| Crystal | Symmetry | System | Functional | Remark | Result | experiment |
|---|---|---|---|---|---|---|
| V2O2IBr3 | P1 | - | HSE06 hybrid DFT | - | largest spin moment on one atom 0.847 μB | - |
| Kr | P63/mmc, no. 194 | - | HSE06+D3 | - | lattice constant a 4.291 Å; lattice constant c 6.993 Å; density 2.495 g/cm³; mean distance to the nearest neighbour 4.285 Å; shortest distance from Kr to its first shell of neighbours 4.285 Å; longest distance from Kr to its first shell of neighbours 4.291 Å | Kr (P63/mmc): a = 4 Å (film, 26 K); Kr (solid, Fm-3m): density 3000 kg/m³ (solid at low temperature) |
| Ag2Ga2SeSTe2 | C2 | - | DFT (PBEsol) | without LO-TO splitting | top optical phonon 313 cm-1 | - |
| ZnMg2BN3 | P63/mmc, no. 194 | - | DFT (PBEsol) | - | volume 12.1 Å³/atom | - |
| Zr2HfMg3N6 | C2/m, no. 12 | - | r2SCAN meta-GGA | - | energy of formation -1.62 eV/atom | - |
| chalcopyrite ZnSnAs2 | I-42d | -0.8% uniaxial strain along [001] | HSE06 hybrid DFT | - | mean transverse strain 0.252 % | - |
| Cu3RbO2 | P-3m1, no. 164 | - | MACE-MPA-0 (machine-learned potential) | - | shear modulus (Hill average) 8.33 GPa; Young's modulus (Hill average) 22.70 GPa; elastic constant C11 55.97 GPa; elastic constant C12 25.45 GPa; elastic constant C13 12.64 GPa; elastic constant C33 40.09 GPa | - |
| Zn2HgCdSe4 | P3m1, no. 156 | - | WC | doubtful: the gap is so narrow that the bands may be crossed or inverted | computed smallest direct gap 0.024 eV | - |
| ordered Sn0.5Ge1.5C | Cm, no. 8 | at 2 GPa | DFT-LDA | - | density of states within about 0.2 eV of the Fermi level 0.245 states/eV per atom | - |
| Cd2SrGe2 | I4/mmm, no. 139 | - | r2SCAN meta-GGA | - | computed band gap 0.00 eV | - |
| InAl2Y6Ag3 | Immm, no. 71 | - | DFT (PBEsol) | - | lowest optical phonon at the zone centre (negative if imaginary) 23.24 cm⁻¹ | - |
| rock salt NaCl | Fm-3m, no. 225 | - | GW (G0W0@PBE) | - | computed band gap 8.13 eV | band gap 8.75 eV (at an uncertain temperature) |
| FeAuF6 | R-3 | - | N12-SX | - | computed band gap 2.41 eV | - |
| NiHfY | P4/nmm, no. 129 | - | PET-OMat-S (machine-learned potential) | - | bulk modulus 84 GPa | - |
| Li2HgI4 | I-42m | at 0.5 GPa | DFT (PBEsol) | doubtful: two programs disagree under PBEsol | birefringence (extraordinary less ordinary index) -0.036 | - |
| CdGaSbTe | R3m | - | DFT (PBEsol) | - | lowest optical phonon at the zone centre (negative if imaginary) 33.58 cm⁻¹ | - |